Calculated properties

Formula & Space group & Case & Theory & Result & lab value \\
\hline
Gd4Co3Al5 & R-3m & - & DFT (r2SCAN) & enthalpy of formation -0.3 eV/atom & - \\
monoclinic MnGa2Cl8 & C2/m & - & r2SCAN+U+rVV10 & enthalpy of formation -1.4 eV/atom & - \\
CsCl-type KI & - & - & DFT (PBE) & volume 41 Å3/atom & KI (Fm-3m): volume = 43.78 Å³/atom (diffraction) \\
trigonal VW3C3 & P3m1 & - & DFT (r2SCAN) & volume 11 Å3/atom & - \\
tetragonal MnU2O2Te2 & P-4m2 & element: Mn & PET-OMat, harmonic (on a structure that the potential relaxed and DFT didn't) & lowest Γ-point optical phonon frequency from a machine-learned potential (negative if imaginary) 62 cm^-1; MLIP highest zone-center phonon frequency without the non-analytical correction 392 cm^-1 & - \\
tetragonal UAsTe & P4/nmm & - & DFT (r2SCAN) & ρ 9.29 g/cc; energy relative to competing phases 8 meV atom⁻¹; cohesive energy per atom 4.54 eV/atom; density of states at the Fermi level 0.78 per eV per atom & UAsTe (UGeTe type, I4/mmm): density = 9.836 g/cm³ (X-ray diffraction) \\
monoclinic TaVO3(OH) & P21 & - & r2SCAN+rVV10 & site magnetic moment (max.) 2.04 μ_B; volume magnetization μ_0M 0.00 T; energy gain of the FM state over the most stable alternative spin configuration -9 meV per magnetic atom & - \\
monoclinic FeAu2(CN)4 & C2/m & - & DFT (r2SCAN) & net magnetic moment μ 0.0 μ_B/atom & - \\